Q: What does PBEsol+DMFT give for YNbSe4 (I41/a)?
A: The calculated band gap is 0.61 eV.

Q: What does SevenNet-l3i5 (machine-learned potential) give for NaKSeO4 (No. 82)?
A: The volume is 21.3 Å³/atom.

Task: estimate the hybrid DFT (HSE06) result for AgInSn2 (P4/mmm).
Answer: bulk modulus 49 GPa

Task: estimate the r2SCAN+D4 result for Cs2K2H3Br (No. 47).
Answer: mean electron mass 0.81 m_e

Task: estimate the MS1 result for AgPt (No. 129) (cell parameters taken from RuPt).
Answer: density of states within about 0.2 eV of the Fermi level 0.804 states/eV per atom and mean Fermi velocity 4.412 10⁵ m/s

Task: estimate the DFT (PBEsol) result for Ti2Pt2GeSi (No. 115) (remark: doubtful).
Answer: mean electron mass 0.54 m_e

Q: What does r2SCAN+D4 give for NaCuC2 (No. 123) (remark: doubtful)?
A: The static permittivity is 6.4.

Q: What does PET-OMat-S (machine-learned potential) give for CoMn7 (Fm-3m) (remark: without LO-TO splitting)?
A: The top optical phonon is 278 cm-1.

Q: What does hybrid DFT (HSE06) give for Sc6Bi2SbS3 (C2/m) (+1.6% uniaxial strain along [010], other dimensions held)?
A: The calculated band gap is 0.00 eV.

Q: What does DFT (PBEsol) give for In3Al2P5 (R3m) (remark: doubtful)?
A: The mean electronic relative permittivity is 9.831, the mean lattice thermal conductivity at 300 K is 25.57 W/(m K), the lattice thermal conductivity across the c axis at 300 K is 30.83 W/(m K), the mean lattice thermal conductivity at 300 K with a single isotope of each element is 25.64 W/(m K) and the long-wavelength refractive index (mean over directions) is 3.135.

Task: estimate the DFT (r2SCAN) result for CuHg2GaS4 (No. 82).
Answer: lattice constant a 5.663 Å, lattice constant c 10.97 Å, density 6.258 g/cm³ and mean distance to the nearest neighbour 2.363 Å

Task: estimate the hybrid DFT (HSE06) result for InGa2AlSb2As2 (No. 38).
Answer: volume 27.3 Å³/atom

Q: What does HSE12s give for Sr3Fe2PbO9 (No. 164)?
A: The volume is 12.4 Å³/atom.

Task: estimate the MVS result for In2Al2NP3 (No. 25).
Answer: calculated smallest direct gap 0.895 eV

Task: estimate the hybrid DFT (HSE06) result for Ga2S2Te (Cc) (-1.5% uniaxial strain along [100]) (remark: without LO-TO splitting).
Answer: top optical phonon 394 cm-1

Q: What does hybrid DFT (HSE06) give for Mg2AuGaSe4 (I-42m) (at 6 GPa)?
A: The calculated smallest direct gap is 2.204 eV.

Task: estimate the MS-B86bl result for Ti2TaCd (No. 225).
Answer: volume 17.6 Å³/atom

Task: estimate the hybrid DFT (HSE06) result for scheelite-type CaMoO4 (I41/a).
Answer: lattice constant a 5.240 Å, lattice constant c 11.46 Å, density 4.222 g/cm³, mean distance to the nearest neighbour 1.879 Å, shortest distance from Mo to its first shell of neighbours 1.762 Å and longest distance from Mo to its first shell of neighbours 1.762 Å
In the lab, CaMoO4 (I41/a) shows a = 5.23, c = 11.44 Å and a density of 4.3 g/cm³ (powellite).

Task: estimate the CHGNet 0.3.0 (machine-learned potential) result for CoNiCuSn2 (No. 156) ((11-20) plane strained biaxially by -1%).
Answer: lowest optical phonon at the zone centre (negative if imaginary) 63.46 cm⁻¹

Q: What does DFT (PBEsol) give for Cs2Na3LiF6 (No. 5)?
A: The transverse speed of sound in a polycrystal is 2.002 km/s and the elastic Debye temperature is 262.8 K.

Q: What does PBEsol+D3 give for SrCaS2 (No. 166) (remark: without LO-TO splitting)?
A: The top optical phonon is 260 cm-1.

Q: What does GFN1-xTB (tight binding) give for In2Ga3P4As (No. 160)?
A: The elastic constant C44 is 25.25 GPa, the Poisson's ratio (Hill average) is 0.314, the Vickers hardness (empirical estimate) is 4.340 GPa, the longitudinal speed of sound in a polycrystal is 4.889 km/s, the transverse speed of sound in a polycrystal is 2.547 km/s and the elastic Debye temperature is 294.6 K.

Q: What does DFT (r2SCAN) give for Zn4SeS2Te (No. 8) (remark: without LO-TO splitting)?
A: The top optical phonon is 299 cm-1.

Task: estimate the r2SCAN+SOC result for Ga3AlSb3N (No. 25).
Answer: volume 23.0 Å³/atom

Task: estimate the hybrid DFT (HSE06) result for InGa2AsSb2 (No. 8).
Answer: calculated band gap 0.31 eV

Task: estimate the DFT (r2SCAN) result for Ti2NiPd (No. 99) (remark: without LO-TO splitting).
Answer: top optical phonon 278 cm-1

Q: What does optPBE-vdW give for AgCuAl (Fmmm)?
A: The density of states within about 0.2 eV of the Fermi level is 0.327 states/eV per atom.

Q: What does DFT (PBEsol) give for W2NbC2Si (No. 38)?
A: The density of states within about 0.2 eV of the Fermi level is 0.420 states/eV per atom, the shear modulus (Hill average) is 88.58 GPa, the Young's modulus (Hill average) is 239.8 GPa, the Drude plasma energy (mean over directions) is 3.347 eV, the resistivity times mean free path, ρλ (mean over directions) is 17.03 10⁻¹⁶ Ω m² and the Poisson's ratio (Hill average) is 0.354.

Q: What does PET-OMAD-S (machine-learned potential) give for Zr2Ta2AgAu (No. 99)?
A: The highest zone-centre vibration of the computed cell is 196.5 cm⁻¹ and the energy of mixing from ZrTaAg and ZrTaAu in the P4/nmm structure is -3.604 meV/atom.

Q: What does DFT (r2SCAN) give for rock-salt TaC (remark: doubtful)?
A: The phonon-limited resistivity at 300 K is 19.9 μΩ cm.
In the lab, it shows a resistivity of 25 μΩ cm (295 K, handbook value).

Q: What does revTPSS give for Ag2ZnIn (Cmmm)?
A: The density of states within about 0.2 eV of the Fermi level is 0.267 states/eV per atom and the mean Fermi velocity is 10.79 10⁵ m/s.

Q: What does DFT (PBEsol) give for Mn2IrB2 (No. 65)?
A: The density of states within about 0.2 eV of the Fermi level is 0.732 states/eV per atom, the spin polarisation near the Fermi level is 11.69 %, the shear modulus (Hill average) is 159.2 GPa, the Young's modulus (Hill average) is 401.2 GPa, the largest spin moment on one atom is 1.690 μB and the Poisson's ratio (Hill average) is 0.260.